Calculated properties

r²SCAN+D3(BJ) predicts that Pt2SSe3 (Cm) (at 2 GPa) (remark: without LO-TO splitting) has a top zone-centre optical mode of 319 1/cm.
EAM (force field) gives B2 NiAl (Pm-3m) (+2% uniaxial strain along [110], other dimensions held) (remark: without LO-TO splitting) a top zone-centre optical mode of 325 1/cm.
GGA-PBEsol gives VSi2 (Fddd) (on the lattice of TiSi2) (remark: without LO-TO splitting) a top zone-centre optical mode of 404 1/cm.
GGA-PBEsol predicts that Ti3Ru2Ga (P4/mmm) (remark: without LO-TO splitting) has a top zone-centre optical mode of 330 1/cm.
MACE-MPA-0 (machine-learned potential) predicts that LiAgB2Se4 (I-4) (remark: without LO-TO splitting) has a top zone-centre optical mode of 535 1/cm.
r²SCAN predicts that Hg2MgSeTe2 (Cm) (remark: without LO-TO splitting) has a top zone-centre optical mode of 280 1/cm.
GGA-PBEsol predicts that TaMoN2 (Pmn2_1) (remark: without LO-TO splitting) has a top zone-centre optical mode of 689 1/cm.
GGA-PBEsol gives Föppl-structure LiO (remark: without LO-TO splitting) a top zone-centre optical mode of 826 1/cm. In the lab, LiO (P63/mmc) shows a highest zone-centre phonon of 790 cm⁻¹ (powder, Raman).
r²SCAN predicts that La2PAs (R-3m) (remark: without LO-TO splitting) has a top zone-centre optical mode of 235 1/cm.
r²SCAN gives Ag2Zn2AlGaTe6 (P1) (pressurized to 3 GPa) (remark: without LO-TO splitting) a top zone-centre optical mode of 346 1/cm.
GGA-PBEsol predicts that WZ InAs (remark: without LO-TO splitting) has a top zone-centre optical mode of 211 1/cm. Measurements on InAs (P63mc) find a highest zone-centre phonon of 217.2 cm⁻¹ (nanostructure, 78 K, Raman scattering).
r²SCAN+D3(BJ) predicts that downeyite (SeO2) (remark: without LO-TO splitting) has a top zone-centre optical mode of 943 1/cm.